Simulation summary

Within WC, a freestanding sheet of W2S3Se is found to have a calculated minimum direct band gap of 1.841 eV. Within DFT-PBEsol, marcasite-type RuSb2 [Pnnm] is found to have an average volume per atom of 21.0 Å³ per atom. Measurements on RuSb2 (Pnnm) find a volume of 21.05 Å³/atom (diffraction). Within Stillinger-Weber (force field), CdHgSTe [P3m1] is found to have a bulk elastic modulus of 51 GPa. L12 Au3Ni was studied in PET-OMat-S (machine-learned potential) (remark: without LO-TO splitting), where its highest optical phonon frequency at Γ equals 160 cm^-1. Within DFT-PBE, SnGeSeTe [Pmm2] (+1.5% (001) biaxial strain) is found to have a calculated Eg of 0.00 eV. WCoNi2 [F-43m] was studied in DFT-PBE, where its calculated Eg equals 0.00 eV. Within Stillinger-Weber (force field), Hg6S5Se [P3m1] is found to have an average volume per atom of 25.6 Å³ per atom. Within DFT-PBE, Ag3Cu3Sn2 [Pmm2] is found to have an average volume per atom of 17.1 Å³ per atom.